Simulation summary

compound, symmetry, system, method, remark, result, experiment
Mg₆CdZnS₈, "P4/mmm, #123", -, BLYP, doubtful: it includes the strain energy of another functional's geometry, formation energy -1.3 eV atom⁻¹, -
ScAs3Te6, R3m, -, DD-r²SCANH, -, calculated band gap 0.7 eV, -
Zn₂STe, "P3m1, #156", uniaxial strain ∥ [112̄0]: +3%, PBEsol, -, lowest optical phonon frequency at Γ (imaginary shown as negative) 33.90 cm^-1, -
chalcopyrite ZnSnAs₂, -, uniaxial strain ∥ [001]: -2.4%, r²SCAN, -, calculated minimum vertical band gap 0.268 eV, unstrained ZnSnAs2 (I-42d): band gap = 0.7 eV
MgPd₂Ga, "Cmcm, #63", -, PET-OMat-S (machine-learned potential), -, K0 115 GPa, -
RbKPb2S3, Cm, -, BEEF-vdW, -, hole effective mass mh* harmonically averaged over directions 0.646 m₀, -
HfPbGe₂O₈, "P2/m, #10", in the unit cell of HfSnGe₂O₈, r²SCAN, -, mean distance to the closest neighbouring atom 1.908 Å; average distance from the Pb site to its 6 nearest neighbors 2.107 Å, -
Mg₃ZnO₄, "C2/m, #12", ε_biax = -1.6% in the (010) plane, SCAN0, -, calculated band gap 6.5 eV, -
AlBP₂, "P4̄m2, #115", ε_biax = +0.5% in the (001) plane, MS2, -, mean atomic volume 16 Å³/atom, -
Pd₈Al, "I4/mmm, #139", -, PBEsol, -, mean atomic volume 14 Å³/atom, -
Cd3Be2SSe4, R3m, -, SevenNet-l3i5 (machine-learned potential), without LO-TO splitting, highest optical phonon frequency at Γ 515 cm^-1, -
RbO₂Cl, "Cmcm, #63", -, r²SCAN+D4, without LO-TO splitting, highest optical phonon frequency at Γ 831 cm^-1, -
ReAlPb, P4/nmm, -, PET-OMAD-S (machine-learned potential), -, C11 120.7 GPa; C12 124.9 GPa; C13 52.59 GPa; C33 77.74 GPa; C44 12.06 GPa, -
CuPSe, "Pmn2₁, #31", -, HSE06, -, mean atomic volume 18 Å³/atom, -
MgHfN2, R-3m, -, r²SCANh, -, calculated band gap 2.3 eV, -
PbCO2Cl, C2/m, -2% biaxial strain in the (010) plane, HSE06, -, calculated minimum vertical band gap 4.309 eV, -
MgGa₂S₄, "P4̄2m, #111", -, PBEsol+D3, -, calculated minimum vertical band gap 2.197 eV, -
BiOF, "R3̄m, #166", -, PBEsol, -, mean atomic volume 15 Å³/atom, BiOF (P4/nmm): volume = 14.66 Å³/atom (diffraction)
CsOsF6, R-3, "+3% uniaxial strain along [1-100], other dimensions held", r²SCAN+D3(BJ)-ATM, -, "largest single-site spin moment (m_max) 1.675 μ_B; strain energy 1.442 meV per atom; uniaxial stress (+ tensile, − compressive) 0.819 GPa", -
Al₂PSb, "R3m, #160", uniaxial strain ∥ [0001]: +0.75%, PBEsol, -, lowest optical phonon frequency at Γ (imaginary shown as negative) 42.07 cm^-1, -
Ag₂SnGeBr₆, "R3, #146", -, PBEsol, -, K0 17 GPa, -
Sc₃VO₄Cl₄, "Fmm2, #42", -, rVV10, -, calculated band gap 0.5 eV, -
Ta₂Co, "I4/mcm, #140", -, HSE06, -, average DOS within approximately ±0.4 eV of the Fermi level 0.651 states/eV per atom, -
Cd7HgTe8, P3m1, -, Stillinger-Weber (force field), without LO-TO splitting, highest optical phonon frequency at Γ 203 cm^-1, -
ZnGaAsS, "R3m, #160", -, PET-MAD-S 1.6 (machine-learned potential), -, isotropic average of the lattice thermal conductivity tensor at 300 K 19.11 W/m·K; lattice contribution to the thermal conductivity normal to the c axis at 300 K 18.94 W/m·K; κL along the c axis at 300 K 19.45 W/m·K; directionally averaged lattice thermal conductivity at 300 K without isotope scattering 19.68 W/m·K, -
orthorhombic WP₂, -, ε_biax = -2% in the (001) plane, PBEsol, -, lowest optical phonon frequency at Γ (imaginary shown as negative) 170.2 cm^-1, -
TiRu3C, Pm-3m, -, SOGGA, without LO-TO splitting, highest optical phonon frequency at Γ 621 cm^-1, -
CdBe₄S₂Se₃, "Imm2, #44", -, PBEsol, -, lowest optical phonon frequency at Γ (imaginary shown as negative) 48.73 cm^-1, -
MoRu₂Al, "P4/mmm, #123", -, RPA@r²SCAN, -, formation energy -0.4 eV atom⁻¹, -
Ge₂Si₃, "R3m, #160", -, SOGGA11, doubtful: the gap is so narrow that the bands may be crossed or inverted, calculated minimum vertical band gap 0.886 eV, -
VFeP, "P6₃/mmc, #194", -, PET-OMat-S (machine-learned potential), -, lowest optical phonon frequency at Γ (imaginary shown as negative) -147.1 cm^-1, -
hexagonal InFeO₃, "P6₃/mmc, #194", at a pressure of 3 GPa, LDA, not the ground state, net magnetization 0.5 Bohr magnetons per atom, -